Simulation summary

| Compound | Space group | System | Theory | Remark | Result | experiment |
|---|---|---|---|---|---|---|
| La2NiGa | P4/mmm | - | DFT (LDA) | - | volume 22.5 Å3/atom | - |
| KNO3 | R3m | +1% biaxial strain in the (10-10) plane | DFT (PBEsol) | - | softest optical mode frequency at q = 0 (negative if unstable) 88.27 1/cm | - |
| tetragonal silver iron disulfide | I4̄ | - | mTASK | - | net magnetic moment μ 0.00 μB per atom | - |
| orthorhombic GeSiO₄ | C222₁ | - | DFT (r2SCAN) | - | computed E_gap 5.20 eV | - |
| tetragonal Ag₃Hg₂In₃Te₈ | P4̄ | - | DFT (PBEsol) | - | softest optical mode frequency at q = 0 (negative if unstable) 21.41 1/cm | - |
| VNi | P21/m | -0.8% uniaxial strain along [010] | HSE12s | without LO-TO splitting | highest optical phonon frequency at Γ 311 1/cm | - |
| monoclinic CsRb₂Ir₃O₆ | Cm | - | hybrid DFT (HSE06) | without LO-TO splitting | highest optical phonon frequency at Γ 610 1/cm | - |
| trigonal RuTeF | P3m1 | - | hybrid DFT (HSE06) | - | net magnetic moment μ 0.33 μB per atom | - |
| cubic triiron tetrasulfide | Fd3̄m | pressure: 5 GPa | DFT (PBEsol) | doubtful; without LO-TO splitting | highest optical phonon frequency at Γ 470 1/cm | - |
| cubic platinum | Fm3̄m | (110) in-plane biaxial strain of -0.5% | hybrid DFT (HSE06) | - | volume 15.1 Å3/atom | unstrained Pt (Fm-3m): volume 15.08 Å³/atom (diffraction) |
| hexagonal LaAuSn | P6₃mc | (0001) in-plane biaxial strain of +2% | vdW-DF | - | volume 28.7 Å3/atom | - |
| trigonal RuCo₃Ni₂ | P3m1 | - | rMS-RPBEl | - | density of states N(E) averaged over approximately E_F ± 0.2 eV 1.040 states/eV per atom; spin polarisation of the electronic states near the Fermi level -40.49 %; maximum atom-resolved spin moment 1.872 μ_B | - |